Simulation summary

Crystal; Symmetry; System; Theory; Remark; Magnetization M [μ_B/atom]; expt.
Y3Co2Ga; P4/mmm; -2.25% biaxial strain in the (001) plane, other dimensions held; DFT (PBEsol); doubtful; 0.15; -
MnCo4Tl2In; Pmmm; -; WC; -; 0.75; -
CaCo3B; Pm-3m; -; HSE06 hybrid DFT; -; 1.14; -
MnTe (manganese telluride); Cmc21; -2.4% biaxial strain in the (100) plane; AM05+U; -; 0.00; -
Co4Al3Ge; P4/mmm; -; r2SCAN meta-GGA; -; 0.21; -
EuFeCoP2; I-4m2; -; DFT-LDA; -; 1.35; -
MnFeAl2; P4/mmm; +2% biaxial strain in the (100) plane; r2SCAN+SOC; -; 0.65; unstrained MnFeAl2 (alloy, Pm-3m): saturation moment per atom 0.4725 μB (5 K, vibrating sample magnetometry)
Ni2CuIn; P4/mmm; on the lattice of Pd2CuIn; OFR2; -; 0.00; -
corundum vanadium sesquioxide; -; -1% biaxial strain in the (11-20) plane; HSE06 hybrid DFT; doubtful: it relaxed to a cell whose proportions differ from the given one's by over 8%; 0.80; -
Fe3PdC; Pm-3m; -; DFT-LDA; -; 1.26; -
BaMoF6; R-3m; -; r2SCAN meta-GGA; -; 0.25; -
NdCoSi3; I4mm; -; PBEsol+SOC; -; 0.64; -
NbMnRu2; P4/mmm; -; HSE06 hybrid DFT; -; 1.01; -
MoGaO3; P21/m; -; PBEsol+SOC; not the ground state; 0.60; -
B2 zirconium cobalt; Pm-3m; -; optB86b-vdW; not the ground state; 0.22; -
FePt2Zn; P4/mmm; -; HISS; -; 0.92; -
CrPt2Pd; P4/mmm; -; vdW-DF-cx; -; 0.65; -
Sc2V2O7; C2/m; -; PBEsol+SOC; -; 0.18; -
Fe2Co; Fd-3m; -; HSE06 hybrid DFT; -; 2.56; -
VAu; P4/nmm; at 8 GPa; LDA (VWN); -; 0.09; -
CoPt2Ni; P4/mmm; -; r2SCAN meta-GGA; -; 0.96; -
VMnIrPt; Pmmm; -; WC; doubtful; 0.33; -
Mn2PtNi9; P-3m1; -; r2SCAN+rVV10; -; 1.21; -
MnIn; P4/mmm; -; r2SCAN+rVV10; -; 1.86; -
Ba2Er2O5; C2/m; +0.75% biaxial strain in the (010) plane; DFT (PBEsol); -; 0.67; -
inverse Heusler Fe2CoSi; F-43m; +1.5% biaxial strain in the (001) plane; HSE06 hybrid DFT; doubtful: the run may have ended in a false, metastable or unconverged electronic or spin state; 1.66; unstrained Fe2CoSi (F-43m): saturation moment per atom 1.22 μB (polycrystal, 5 K, SQUID magnetometry at 5 T)
Y2Co2RhPb; C2/m; -; DFT (PBEsol); -; 0.14; -
Co3Al; Fm-3m; -; revTPSS; -; 1.05; -
CaRhF6; R-3; -; vdW-DF-cx; -; 0.12; -
HfNi3Zn4; I4/mmm; on the lattice of HfTi3Zn4; HSE06 hybrid DFT; -; 0.48; -
TaTiNi2Ge4; P4mm; at 10 GPa; DFT (PBEsol); -; 0.05; -
Pr2CuNi3B4; C222; -; HSE06 hybrid DFT; -; 0.59; -